Q: What does PBEsol give for GaIn5P6 (P3m1) (+1.5% [0001] uniaxial strain)?
A: The volume is 25 Å³ per atom.

Q: What does GFN1-xTB (tight binding) give for ordered InP0.6As0.4 (R3m)?
A: The volume is 27 Å³ per atom.

Q: What does rev-vdW-DF2 give for SnMnCl6 (R3) (biaxially strained by +1% in the (0001) plane)?
A: The volume is 26 Å³ per atom.

Experiment gives NiB (Cmcm) a volume of 8.02 Å³/atom (diffraction).
Q: What does LDA give for CrB-type NiB?
A: The volume is 8 Å³ per atom.

In experiments on unstrained InP (F-43m), the volume is 25.27 Å³/atom (diffraction).
Task: estimate the GFN1-xTB (tight binding) result for ZB InP (+0.8% [001] uniaxial strain).
Answer: volume 27 Å³ per atom

Task: estimate the PBE result for ordered BaHf0.5Zr0.5O3 (P4/mmm).
Answer: volume 15 Å³ per atom

Task: estimate the GFN1-xTB (tight binding) result for InGaN2 (Cm) (-1.5% uniaxial strain along [001]).
Answer: volume 15 Å³ per atom

Task: estimate the PBEsol result for AlInO3 (R3c) (biaxially strained by +4.5% in the (11-20) plane).
Answer: volume 11 Å³ per atom

Q: What does MACE-MPA-0 (machine-learned potential) give for CoPdPAs (Pmm2) (remark: doubtful: it relaxed to a cell whose proportions differ from the given one's by over 8%)?
A: The volume is 15 Å³ per atom.

In the lab, unstrained CdGeO3 (C2/c) shows a volume of 13.41 Å³/atom (diffraction).
Task: estimate the PBEsol result for CdGeO3 (R-3c) (biaxially strained by -1% in the (0001) plane).
Answer: volume 10 Å³ per atom

In the lab, unstrained TiO2 (P42/mnm) shows a volume of 10.38 Å³/atom (diffraction).
Q: What does PBEsol give for TiO2 (Fd-3m) (biaxially strained by -2.25% in the (110) plane)?
A: The volume is 24 Å³ per atom.

Task: estimate the LDA result for AlAuTe2 (P-3m1).
Answer: volume 23 Å³ per atom

Q: What does PBE+D3(BJ) give for Sb2S2Te (I4/mmm) (at 3 GPa)?
A: The volume is 23 Å³ per atom.

In the lab, HfH2 (I4/mmm) shows a volume of 8.77 Å³/atom (diffraction).
Q: What does MACE-MPA-0 (machine-learned potential) give for δ-HfH2?
A: The volume is 9 Å³ per atom.

Experimentally, Cs2O (R-3m) has a volume of 33.10 Å³/atom (diffraction).
Task: estimate the vdW-DF2 result for Cs2O (R-3m) (remark: doubtful: it relaxed to a cell whose proportions differ from the given one's by over 8%).
Answer: volume 36 Å³ per atom

Q: What does PBE give for ordered CrW0.5Mo0.5N2 (P3m1) (ordered P3m1 structure with 9% unlike-atom pairs)?
A: The volume is 9 Å³ per atom.